Sc$_2$Sn$_3$Se$_6$ (P$\bar{3}$1m) by MACE-MPA-0 (machine-learned potential) -> shear modulus (VRH average) 18.35 GPa, VRH Young's modulus 48.06 GPa, single-crystal elastic constant C11 61.93 GPa, single-crystal elastic constant C12 27.95 GPa, single-crystal elastic constant C13 29.14 GPa, single-crystal elastic constant C33 86.64 GPa
ZrHfGeO$_6$ (I4mm) by DFT-r2SCAN -> mass density 7.855 g cm⁻³, average nearest-neighbour interatomic distance 2.142 Å, unit-cell edge length a 3.520 Å, c 14.96 Å, mean bond length between the Ge site and its 8 nearest neighbours 2.122 Å
CuPtZr$_3$Hf$_3$ (R3) by DFT-PBEsol -> density of states within about 0.2 eV of the Fermi energy 1.178 states/eV per atom
Co$_2$LiSbSe$_4$ (I$\bar{4}$2m) by WC -> density of states within about 0.2 eV of the Fermi energy 0.891 states/eV per atom
CO$_2$ (carbon dioxide) (P4$_2$/mnm), P = 8 GPa by LAK -> median energy of optical excitations 10.43 eV
Rh$_3$PdCa$_2$Ge$_2$P$_2$ (C2) by DFT-PBEsol -> density of states within about 0.2 eV of the Fermi energy 0.543 states/eV per atom
ZnNi$_6$Fe (P4/mmm) by DFT-PBEsol -> net spin moment 0.69 μ_B/atom
rock-salt zirconium mononitride by MACE-MPA-0 (machine-learned potential) -> mean atomic volume 12.2 Å3/atom [observed: volume 11.99 Å³/atom (diffraction)]
Ir$_8$Fe (I4/mmm), under biaxial strain of +3% in the (001) plane by MVS -> net spin moment 0.15 μ_B/atom
Y3ZrRh4 (P4/mmm), +2% biaxial strain in the (001) plane by DFT-PBEsol -> mean atomic volume 19.2 Å3/atom
WV$_3$Ta$_2$ (R$\bar{3}$m) by PET-OMAD-S (machine-learned potential) -> shear modulus (VRH average) 62.73 GPa, VRH Young's modulus 170.4 GPa, single-crystal elastic constant C11 273.5 GPa, single-crystal elastic constant C12 162.3 GPa, single-crystal elastic constant C13 158.5 GPa, single-crystal elastic constant C33 294.2 GPa
Pt$_5$Mo$_3$ (P4/mmm) by r²SCAN+rVV10 -> formation energy per atom -0.34 eV atom⁻¹
Ru$_3$CaBa$_2$O$_9$ (R$\bar{3}$m), lattice parameters set to Ba$_2$SrRu$_3$O$_9$ values by DFT-r2SCAN -> density of states within about 0.4 eV of the Fermi energy 0.589 states/eV per atom
GaAl$_2$YN$_4$ (Cmmm) by DFT-PBEsol (remark: without LO-TO splitting) -> highest phonon wavenumber at q = 0 (without LO–TO splitting) 721 cm⁻¹
Al$_3$Ga$_4$P$_6$As (R3m) by DFT-r2SCAN -> electron band mass 0.37 mₑ
NaMgYI6 (P312), on the lattice of NaMgBiI6 by DD-r²SCANH -> theoretical smallest valence-to-conduction band gap at the same k-point 4.883 eV